crystal  symmetry  case  theory  volume [Å³/atom]  experiment
C34H16  P21/c  -1.5% biaxial strain in the (001) plane  HSE06+D3  9.2  unstrained C34H16 (P21/c): volume 9.23 Å³/atom (100 K, diffraction)
CoAgAl$_2$  Fm$\bar{3}$m  at 5 GPa  PET-OMat-S (machine-learned potential)  13.5  -
Hf$_2$Ru  I4/mmm  -  DFT (PBEsol)  18.0  -
ZnZrF$_6$  P$\bar{3}$1c  -  SG4  14.4  -
FeCoPt4  P21/m  -  DFT (PBEsol)  13.9  -
Cu2Al5  R-3m  -0.8% biaxial strain in the (0001) plane  EAM (force field)  15.3  -
tetragonal zircon BiVO$_4$  -  -  PET-OMAD-S+D3(BJ) (machine-learned potential)  14.0  volume 14.63 Å³/atom (diffraction)
Ca$_4$Bi$_4$O$_8$IBr$_3$  Cm  -1% biaxial strain in the (010) plane  DFT (PBEsol)  19.5  -
Mn$_5$FeCo$_4$  P4/mmm  -  DFT (PBEsol)  11.0  -
W2TaSe4Te2  P3m1  -  rVV10  24.1  -
ZrSeS$_4$  P2/m  -  rev-vdW-DF2  22.0  -
BeSe2  P63/mmc  at 2 GPa  DFT (PBEsol)  18.1  -
CoNi$_2$In  I$\bar{4}$m2  -  rMS-RPBEl  12.9  -
Rb$_2$AgCoCl$_6$  P$\bar{3}$m1  -  PET-OMat-S (machine-learned potential)  29.2  -
PtCu3  Pmm2  -  AM05  12.4  -
C3H3IN2O3  P21/m  at 4.5 GPa  MACE-MPA-0+D3(BJ) (machine-learned potential)  11.2  -
CoSe$_2$  C2/m  at 9 GPa  r2SCAN+rVV10  15.7  CoSe2 (Pa-3) at ambient pressure: volume 16.76 Å³/atom (diffraction)
Hf$_8$Pd$_4$As$_3$P  Cm  -  PET-OMat-S (machine-learned potential)  18.5  -
Ni4In3Sn2Sb  P3m1  -3.6% biaxial strain in the (0001) plane  CHGNet 0.3.0 (machine-learned potential)  19.0  -
3R-GaSe  -  at 3 GPa  r2SCAN+D3(BJ)  22.7  GaSe (P63/mmc) at ambient pressure: volume 24.24 Å³/atom (diffraction)
In2Al2Ga2Te5Se  Cm  +1.5% uniaxial strain along [010]  MACE-MPA-0+D3(BJ) (machine-learned potential)  31.2  -
Cu$_2$O  Fm$\bar{3}$m  -  AM05  10.9  Cu2O (Pn-3m): volume 12.96 Å³/atom (diffraction)
Ba$_2$CaScTi$_2$O$_9$  P$\bar{3}$m1  -  MACE-MPA-0 (machine-learned potential)  13.2  -
Sr$_3$Cd$_2$Sn$_2$  Immm  -  DFT (PBEsol)  32.0  -
CuCd$_2$GaS$_4$  Pmn2$_1$  -  DFT (PBEsol)  21.4  -
Pd$_3$Au  Cmmm  -  DFT (r2SCAN)  15.6  -
MgGeZnSe$_3$  P3m1  at 0.5 GPa  SCAN+rVV10  20.2  -
Y$_2$ScNi$_9$  R$\bar{3}$m  at 1.5 GPa  MACE-MPA-0 (machine-learned potential)  14.0  -
HfZr3Ni2Ge2Si2  Cm  at 10 GPa  DFT (PBEsol)  15.1  -
AlGa$_5$N$_5$As  P3m1  at 3 GPa  r2SCAN+rVV10  12.6  -
Bi3SbO2S4  Cm  at 4.5 GPa  DFT (PBEsol)  19.9  -
HfRh$_5$  Cmmm  +1% biaxial strain in the (001) plane  hybrid DFT (HSE06)  14.6  -